| crystal | space group | system | experiment | functional | remark | result |
|---|---|---|---|---|---|---|
| GaInSe2 | R3m, No. 160 | - | - | PBE+D3 | - | m_e* 0.07 m0 |
| Bi2V2O7Cl | P1 | close pair | - | r2SCAN | - | net spin magnetic moment per cell 2 μB; largest atomic spin magnetic moment 1.353 μB; pair binding energy (negative = bound) -0.258 eV |
| TiSi2 | - | (001) film, about 9 Å thick | - | PW91 | - | electron work function 3.69 eV |
| TaAlO4 | C2/m, No. 12 | (001) slab, 18.6 Å slab | - | r2SCAN | - | ionization potential 7.17 eV |
| HgSnSe2 | Cm, No. 8 | 2D sheet, layer count 1 | - | HSE06@PBE | - | ionization potential 5.96 eV |
| ZrHf3Se8 | C2/m, No. 12 | 2D sheet, 2L | - | PBE0@PBE | - | ionization potential 6.35 eV |
| PbCdSTe | R3m, No. 160 | - | - | GLLB-SC | - | calculated energy gap 0.70 eV |
| AlMg4Sb | R-3m, No. 166 | - | - | PBEsol | doubtful | average DOS within approximately ±0.4 eV of the Fermi level 0.221 states/eV per atom |
| Hg2PBr | R3m, No. 160 | neutral bromine antisite on the phosphorus site, relative to the pure elements, supercell of 28 atoms | - | PET-OMat-S (machine-learned potential) | - | E_f -1.83 eV |
| GeSi3 | Cmcm | (110) surface, 12.7 Å film, hydrogen-capped | - | HSE06@PBE | - | calculated E_g^dir 1.598 eV |
| CaSO3 | Pnma, No. 62 | - | - | MACE-MPA-0 (machine-learned potential) | - | bulk modulus B 62 GPa |
| vacancy-ordered double perovskite HfCs2Cl6 | - | (110) slab, 10.9 Å slab | - | PBEsol | - | E_vac − E_CBM 3.09 eV |
| In3AsSb2 | P-3m1, No. 164 | substitutional germanium on the arsenic site, 1-in-4 replacement | - | revTPSS | doubtful: it includes the strain energy of another functional's geometry | substitution energy 0.52 eV |
| Sr4As2O | I4/mmm | - | - | PBEsol | - | ΔH_f -1.65 eV per atom |
| HgCd4Te5 | Imm2, No. 44 | (100) slab, 9.2 Å slab | - | PBE | - | ionization potential 5.17 eV |
| Al6WTi | C2/m, No. 12 | neutral nitrogen at an interstitial site, 24 atoms/cell | - | PBE | - | average DOS within approximately ±0.4 eV of the Fermi level 0.359 states/eV per atom |
| CuPt-ordered GaInSb2 | R3m, No. 160 | (11-20) slab, 4.5 Å slab | - | PBEsol | - | E_vac − E_CBM 3.84 eV |
| W2Ge3 | I4/mmm, No. 139 | neutral missing germanium atom (14-fold site), 25-atom supercell, Ge-rich conditions | - | PW91 | doubtful: it includes the strain energy of another functional's geometry | E_f 1.18 eV |
| BaPbHf2O6 | P4/mmm | - | - | r2SCAN | - | ΔH_f -3.19 eV per atom |
| HCrO2 | Pm | - | - | PBEsol | - | largest atomic spin magnetic moment 2.701 μB |
| Si2GeN4 | P1, No. 1 | - | - | r2SCAN | - | unit-cell parameter a 5.724 Å; lattice constant b 7.881 Å; c-axis lattice parameter 7.915 Å |
| NiCo2Ir | P3m1, No. 156 | substitutional lithium on the nickel site, x_Li = 25% | - | PBE | - | average DOS within approximately ±0.4 eV of the Fermi level 1.123 states/eV per atom; spin polarisation in the vicinity of the Fermi level -27.99 %; net spin magnetic moment per cell 15.58 μB; largest atomic spin magnetic moment 1.719 μB |
| GeSi5 | Imm2, No. 44 | (010) slab, H-capped slab of thickness 11.6 Å | - | PBE | - | E_vac − E_CBM 3.65 eV |
| MoZrSi | Fmmm, No. 69 | (110) slab, 8.8 Å slab | - | PBEsol | - | electron work function 3.92 eV |
| CuNiCo | I4mm, No. 107 | (100) slab, 3.7 Å slab | - | PBEsol | - | average nearest-neighbor distance 2.327 Å; height difference between the highest and lowest nuclei in the film 2.494 Å; separation of the closest pair of atoms 2.120 Å |
| Sb2STe2 | R3m, No. 160 | 2D sheet, 2L | - | PBE+D3(BJ) | - | average nearest-neighbor distance 2.899 Å; vertical height h between the lowest and highest atoms 16.84 Å; avg. interlayer spacing 9.696 Å |
| KLuS2 | C2/m | Bi substituting for S, under -1.5% of biaxial strain in the (10-10) plane, 1 in 18 | KLuS2 (R-3m): optical gap = 4.03 eV (at room temperature, by photoluminescence excitation, on Eu-doped single-crystalline platelets) | r2SCAN | - | calculated widest gap in the density of states around E_F 0.928 eV; calculated occupied-unoccupied gap 0.212 eV |
| bcc Fe | - | (110) slab, 9.9 Å slab | work function = 5.12 eV ((110) face) | PBEsol | - | electron work function 4.99 eV |
| GaB2P3 | P3m1 | Si substituting for P (next to 1 B), 1 in 12 | - | PBEsol | - | unit-cell parameter a 3.357 Å; c-axis lattice parameter 8.639 Å; average nearest-neighbor distance at the doped site 1.988 Å; ΔV_atom/V_atom -0.600 % |
| fcc Co | - | - | volume = 11.13 Å³/atom (diffraction) | r2SCAN | - | volume 10.8 Å³/atom |
| Ga2Al3As5 | R3m | - | - | LDA | - | m_e* 0.05 m0 |
| diamond cubic Si | Fd-3m | - | smallest direct gap = 3.4 eV (300 K) | PBE | - | calculated E_g^dir 2.646 eV |